First-principles data

## Ta3NbP4 (No. 156)
LAK results
remark: doubtful: it includes the strain energy of another functional's geometry
formation energy per atom: -0.14 eV atom⁻¹

## Mg2NiAs2O8 (No. 14)
r²SCAN results
calculated k-mesh bandgap (can be wider than the actual bandgap, values under 0.1 eV given as 0): 3.05 eV

## cubic perovskite lead metastannate, Pmmm initial structure
GGA-PBE results
average volume per atom: 14.0 Å³/atom
measured: PbSnO3 (Fd-3m): volume 15.39 Å³/atom (diffraction)

## LaAgTa2O7 (I-4m2)
SevenNet-l3i5 (machine-learned potential) results
formation energy per atom: -2.65 eV atom⁻¹